First-principles data

Formula, Space group, System, Theory, Result, measured
rhombohedral Na₂MgHgF₆, R3, "R3 ordering, 46% unlike pairs", HSE06, density 4.644 g/cm³; mean distance to the nearest neighbour 2.081 Å; lattice constant a 5.595 Å; lattice constant c 30.46 Å, -
hexagonal Sc₃SnC₂, P6₃/mmc, -, r2SCAN, density 4.617 g/cm³; mean distance to the nearest neighbour 2.429 Å; lattice constant a 3.330 Å; lattice constant c 20.79 Å; mean distance from the C site to its 6 nearest neighbours 2.312 Å, -
FeTa2TeS5, Cm, -, r2SCAN+rVV10, density 6.319 g/cm³; mean distance to the nearest neighbour 2.392 Å; lattice constant a 12.71 Å; lattice constant b 3.310 Å; lattice constant c 9.921 Å; β of the conventional cell 117.3 °, -
Ba2SrZr2HfO9, P-3m1, -, HSE06, density 6.651 g/cm³; mean distance to the nearest neighbour 2.247 Å; lattice constant a 5.890 Å; lattice constant c 7.207 Å; mean distance from the Hf site to its 6 nearest neighbours 2.071 Å, -
rhombohedral TlBiSTe, R3m, -, PBEsol, density 7.980 g/cm³; mean distance to the nearest neighbour 2.981 Å; lattice constant a 4.286 Å; lattice constant c 22.48 Å; mean distance from the Tl site to its 6 nearest neighbours 3.239 Å, -
orthorhombic NbCr₃C₄, Fmm2, -, r2SCAN, density 6.782 g/cm³; mean distance to the nearest neighbour 2.034 Å; lattice constant a 5.380 Å; lattice constant b 5.609 Å; lattice constant c 9.637 Å; mean distance from the Cr site to its 6 nearest neighbours 2.082 Å, -
cadmium dolomite (MgCdC₂O₆), -, -, r2SCAN, density 4.135 g/cm³; mean distance to the nearest neighbour 1.472 Å; lattice constant a 4.795 Å; lattice constant c 15.53 Å; mean distance from the Cd site to its 6 nearest neighbours 2.324 Å, "a = 4.777, c = 15.641 Å (diffraction)"
monoclinic MgCd₂Sc₆Ga₃, C2/m, -, r2SCAN, density 4.974 g/cm³; mean distance to the nearest neighbour 2.943 Å; lattice constant a 9.718 Å; lattice constant b 6.859 Å; lattice constant c 7.676 Å; β of the conventional cell 108.2 °, -
rhombohedral TaRu₄NiAl₂, R3̄m, -, r2SCAN, density 10.65 g/cm³; mean distance to the nearest neighbour 2.538 Å; lattice constant a 4.265 Å; lattice constant c 20.73 Å; mean distance from the Ta site to its 14 nearest neighbours 2.800 Å, -
Th3P4-type La₃Te₄, -, -1% uniaxial strain parallel to [110], r2SCAN, density 6.742 g/cm³; mean distance to the nearest neighbour 3.266 Å; shortest distance from Te to its first shell of neighbours 3.262 Å; longest distance from Te to its first shell of neighbours 3.702 Å; mean transverse strain 0.303 %, -
tetragonal In₈N₇Sb, P4̄m2, -, r2SCAN, density 6.788 g/cm³; mean distance to the nearest neighbour 2.215 Å; lattice constant a 7.355 Å; lattice constant c 5.148 Å; mean distance from the N site to its 4 nearest neighbours 2.204 Å, -
monoclinic MoIr₃Pt₂, C2/m, -, PBEsol, density 20.30 g/cm³; mean distance to the nearest neighbour 2.701 Å; lattice constant a 9.088 Å; lattice constant b 2.741 Å; lattice constant c 7.716 Å; β of the conventional cell 115.2 °, -
tetragonal CrRh₄NiAl₂, P4/mmm, -, PBEsol, density 9.238 g/cm³; mean distance to the nearest neighbour 2.562 Å; lattice constant a 4.155 Å; lattice constant c 5.999 Å; mean distance from the Al site to its 8 nearest neighbours 2.562 Å, -
SnZnSeTe, Cc, -, PBEsol, density 5.969 g/cm³; mean distance to the nearest neighbour 2.579 Å; lattice constant a 8.434 Å; lattice constant b 10.83 Å; lattice constant c 6.354 Å; β of the conventional cell 131.5 °, -
rhombohedral SnPbAs₂, R3m, -, rVV10, density 7.268 g/cm³; mean distance to the nearest neighbour 2.944 Å; lattice constant a 4.104 Å; lattice constant c 22.36 Å; mean distance from the Pb site to its 3 nearest neighbours 3.010 Å, -
rhombohedral Ag₄Pb, R3̄m, -, PBEsol, density 11.00 g/cm³; mean distance to the nearest neighbour 2.872 Å; lattice constant a 3.081 Å; lattice constant c 35.19 Å; mean distance from the Pb site to its 12 nearest neighbours 3.108 Å, -
rutile NbO₂, -, -, PBEsol, density 5.941 g/cm³; mean distance to the nearest neighbour 2.011 Å; lattice constant a 4.920 Å; lattice constant c 2.884 Å; mean distance from the Nb site to its 6 nearest neighbours 2.042 Å, "density 5.9 g/cm³ (rutile type), a = 4.82, c = 2.98 Å (C4 (rutile type))"
monoclinic C₆H₁₈Br₂N₂Pd, C2/m, -, r2SCAN+rVV10, density 2.192 g/cm³; mean distance to the nearest neighbour 1.205 Å; lattice constant a 8.992 Å; lattice constant b 8.602 Å; lattice constant c 7.535 Å; β of the conventional cell 92.23 °, -
tetragonal CsRb₂CoO₄, I4̄m2, -, HSE06, density 4.204 g/cm³; mean distance to the nearest neighbour 2.218 Å; lattice constant a 6.478 Å; lattice constant c 8.036 Å; mean distance from the Co site to its 4 nearest neighbours 1.743 Å, -
MoSi2-type Au₂Al, -, -, PBEsol, density 14.46 g/cm³; mean distance to the nearest neighbour 2.723 Å; lattice constant a 3.329 Å, -
trigonal PbZn₅Se₄Te₂, P3m1, -, r2SCAN, density 5.660 g/cm³; mean distance to the nearest neighbour 2.537 Å; lattice constant a 4.160 Å; lattice constant c 21.64 Å; mean distance from the Zn site to its 4 nearest neighbours 2.536 Å, -
tetragonal TiGe, P4/mmm, -, r2SCAN, density 6.376 g/cm³; mean distance to the nearest neighbour 2.783 Å; lattice constant a 2.871 Å; lattice constant c 3.808 Å; mean distance from the Ge site to its 12 nearest neighbours 2.812 Å, "TiGe (orthorhombic, Pmm2): density 5.86 g/cm³"
Rb2CdPbTe4, I-42m, -, r2SCAN, density 5.495 g/cm³; mean distance to the nearest neighbour 3.102 Å; lattice constant a 8.968 Å; lattice constant c 7.522 Å; mean distance from the Pb site to its 4 nearest neighbours 2.878 Å, -
HfZr7C4P, R3m, -, r2SCAN, density 6.640 g/cm³; mean distance to the nearest neighbour 2.314 Å; lattice constant a 6.731 Å; lattice constant c 17.13 Å; mean distance from the P site to its 6 nearest neighbours 2.535 Å, -
orthorhombic ZnGa₂Po₄, Ama2, -, PBEsol, density 7.632 g/cm³; mean distance to the nearest neighbour 2.720 Å; lattice constant a 8.655 Å; lattice constant b 8.611 Å; lattice constant c 12.15 Å, -
tetragonal Ru₄AgGa₅, P4/mmm, -, r2SCAN, density 10.16 g/cm³; mean distance to the nearest neighbour 2.586 Å; lattice constant a 3.053 Å; lattice constant c 15.09 Å; mean distance from the Ag site to its 14 nearest neighbours 2.909 Å, -
Mo3V2, P4/mmm, -, PBEsol, density 9.076 g/cm³; mean distance to the nearest neighbour 2.640 Å; lattice constant a 3.057 Å; lattice constant c 15.27 Å; mean distance from the V site to its 8 nearest neighbours 2.639 Å, -
tetragonal LaLiF₄, P4/mmm, -, PBEsol, density 4.431 g/cm³; mean distance to the nearest neighbour 2.376 Å; lattice constant a 3.937 Å; lattice constant c 5.365 Å; mean distance from the Li site to its 8 nearest neighbours 2.374 Å, -
trigonal Co₇RuNi₂, P3m1, -, r2SCAN, density 9.474 g/cm³; mean distance to the nearest neighbour 2.447 Å; lattice constant a 2.518 Å; lattice constant c 20.15 Å; mean distance from the Ru site to its 12 nearest neighbours 2.556 Å, -
Pb2TeSe, P4mm, -, PBEsol, density 8.731 g/cm³; mean distance to the nearest neighbour 3.058 Å; lattice constant a 5.421 Å; lattice constant c 4.019 Å; mean distance from the Pb site to its first shell of neighbours 3.381 Å, -
triclinic PbBiAsSe₅, P1̄, -, HSE06, density 6.114 g/cm³; mean distance to the nearest neighbour 2.499 Å; lattice constant a 7.198 Å; lattice constant b 8.625 Å; lattice constant c 8.874 Å; mean distance from the Se site to its first shell of neighbours 2.578 Å, -
monoclinic Mg₄HgS₄Te, Cm, -, r2SCAN, density 3.689 g/cm³; mean distance to the nearest neighbour 2.497 Å; lattice constant a 13.71 Å; lattice constant b 4.160 Å; lattice constant c 10.13 Å; β of the conventional cell 120.4 °, -